Simulation summary

Q: What does GGA-PBEsol give for a neutral hydrogen interstitial (Hᵢ) in YSc₂N₃ (space group #164) (36-atom host supercell)?
A: The density of states within about 0.4 eV of the Fermi level is 0.067 states/eV per atom.

Task: estimate the RPBE result for a HgZnSSe(112̄0) slab (space group #156) (10.1 Å thick) (remark: doubtful: it includes the strain energy of another functional's geometry).
Answer: surface energy -0.03 J/m2

Experiment gives AlN (F-43m) a smallest direct gap of 5.93 eV (film, spectroscopic ellipsometry).
Q: What does GGA-PBEsol give for a rock salt aluminium nitride(001) slab (8.1 Å thick)?
A: The calculated smallest direct gap is 3.379 eV.

Q: What does GGA-PBEsol give for DyMn2Si2 (space group I4/mmm)?
A: The volume is 15.0 Å³/atom.

Q: What does PBE+D3(BJ) give for an ultrathin sheet of HfVSe₄ (space group #10) (2-layer)?
A: The net moment is 0.19 μB/atom.

Task: estimate the GGA-PBEsol result for Ta₂WMo₂ (space group #69).
Answer: energy of formation -0.06 eV/atom

Q: What does GGA-PBE give for Mg3SSe2 (space group P3m1)?
A: The volume is 25.6 Å³/atom.

Q: What does GGA-PBE give for a nitrogen-for-oxygen substitution (N_O) (site 6 of 10) in Ta₃VO₁₀ (space group #6) (dopant: N, 10%)?
A: The net spin moment of the cell is 1 μB and the largest spin moment on one atom is 0.605 μB.

Task: estimate the GGA-PBEsol result for HfZrTi3N5 (space group Imm2).
Answer: mean distance from Ti to its 6 nearest neighbours 2.165 Å

Task: estimate the r²SCAN result for a neutral vacant tin site (Va_Sn) in Pb₂SnSe₃ (space group #164) (24-atom cell, μ_i = μ_i(pure element)).
Answer: defect formation energy 1.46 eV

Task: estimate the PBE0 result for a tin-for-indium substitution (Sn_In) in indium orthovanadate (InVO₄) (space group #63) (dopant: Sn, 25%).
Answer: calculated widest gap near the Fermi level 3.523 eV and calculated gap between filled and empty levels 0.000 eV

Q: What does GGA-PBE give for the (100) surface of RhCuAl4 (space group I422) (11.9 Å film) (remark: doubtful: it includes the strain energy of another functional's geometry)?
A: The surface energy is 1.57 J/m2.